Computed values

## Ag2 Ge1 Se1 Te3 Zn1 [Cm, No. 8]
LAK results
remark: doubtful: the gap is so narrow that the bands may be crossed or inverted
computed band gap E_g: 0.10 eV

## K2 Se4 Sn1 Th1 [P2/m, No. 10]
B1WC results
computed band gap E_g: 1.98 eV

## Ag1 F7 Na2 Ti1 [Cm, No. 8]
GW (G₀W₀@r2SCAN) results
computed band gap E_g: 5.83 eV

## Ge2 V2 Y1 [I4/mmm, No. 139]
HSE12s results
computed band gap E_g: 0.00 eV

## SnSi3 [Cmcm]
DFT (PBEsol) results
computed band gap E_g: 0.00 eV

## Si1 Sn1 Zr6 [Pm-3, No. 200]
DFT (r2SCAN) results
computed band gap E_g: 0.00 eV

## t-hafnium dioxide, [001]–[110] shear strain: +5.4%
DFT-LDA results
computed band gap E_g: 4.58 eV
experimental value: unstrained HfO2 (phase not stated): band gap = 5.8 eV (approximate)

## Sc2Hf2O5Se2 [I4/mmm]
MN15-L results
computed band gap E_g: 1.27 eV

## Ag1 Al2 Na1 S4 [I-4, No. 82], -2% biaxial strain parallel to (001)
DFT (PBEsol) results
computed band gap E_g: 2.39 eV

## Sn3GeSi2 [P-1]
hybrid DFT (HSE06) results
remark: doubtful
computed band gap E_g: 0.37 eV

## rhombohedral lanthanum gallium oxide [R-3c, No. 167], uniaxial strain ∥ [1-100]: +3.6%, transverse dimensions constant
DFT-LDA results
computed band gap E_g: 3.05 eV
experimental value: unstrained LaGaO3 (Pnma): band gap = 4.4 eV

## Ga3 N5 Sc2 [Imm2, No. 44]
DFT (PBEsol) results
computed band gap E_g: 2.51 eV

## B4 Hf1 Zr1 [P6/mmm, No. 191]
TM results
computed band gap E_g: 0.00 eV

## C1 Mn4 N1 [Fdd2, No. 43]
DFT (PBEsol) results
computed band gap E_g: 0.00 eV

## Ga3 Ru2 [I4/mmm, No. 139]
HISS results
computed band gap E_g: 0.00 eV

## As2 Au1 Cs4 Cu1 [C2/m, No. 12], external pressure of 2 GPa
DD-r2SCANH results
computed band gap E_g: 1.72 eV

## Cd1 Mg2 S4 Sn1 [R3m, No. 160], constrained to the Mg2CdZnS4 lattice
DFT (r2SCAN) results
computed band gap E_g: 0.85 eV

## B3 N2 P1 [P3m1, No. 156]
DFT (r2SCAN) results
remark: doubtful: the gap is so narrow that the bands may be crossed or inverted
computed band gap E_g: 0.06 eV

## 10H-zinc(II) sulfide [P63mc, No. 186], -0.75% biaxial strain parallel to (11-20)
DFT-LDA results
computed band gap E_g: 1.95 eV
experimental value: unstrained ZnS (phase not stated): band gap = 3.7 eV (bulk)

## Ag1 B1 Se1 Te1 [I212121, No. 24]
DD-r2SCANH results
computed band gap E_g: 2.02 eV

## KNa2Au3As2 [R-3m]
DFT (r2SCAN) results
computed band gap E_g: 0.43 eV

## Al4 As3 Ga2 P3 [P-4m2, No. 115]
DFT (r2SCAN) results
computed band gap E_g: 1.52 eV

## Ba3Sc2ZrO9 [P-3m1], +4.5% biaxial strain in the (11-20) plane
hybrid DFT (HSE06) results
computed band gap E_g: 0.00 eV

## Au2CuPSe4 [I-4]
hybrid DFT (HSE06) results
computed band gap E_g: 0.56 eV

## MgAl2SnO6 [R3], +1% biaxial strain in the (0001) plane
PBE0-1/3 results
computed band gap E_g: 6.57 eV

## CoGe4 [Ccce]
hybrid DFT (HSE06) results
computed band gap E_g: 0.00 eV

## LaRh2Si2N [I4/mmm], +4.5% biaxial strain in the (100) plane
r2SCAN+SOC results
computed band gap E_g: 0.00 eV

## Al1 N1 O4 [P21, No. 4]
hybrid DFT (HSE06) results
computed band gap E_g: 7.75 eV

## Ge1 Si2 Sn1 [Fmm2, No. 42]
hybrid DFT (HSE06) results
computed band gap E_g: 0.37 eV

## H1 Na1 S1 Zn1 [R-3m, No. 166], constrained to the NaZnSeH lattice
DFT (r2SCAN) results
computed band gap E_g: 2.65 eV

## Mg1 O4 Zn3 [P-4m2, No. 115]
hybrid DFT (HSE06) results
computed band gap E_g: 2.79 eV
experimental value: Mg0.25Zn0.75O (alloy, wurtzite, P63mc): band gap = 3.8 eV (film, 300 K, optical absorption)

## Ge2 I3 N2 Rb1 [Pmmn, No. 59]
hybrid DFT (HSE06) results
computed band gap E_g: 0.00 eV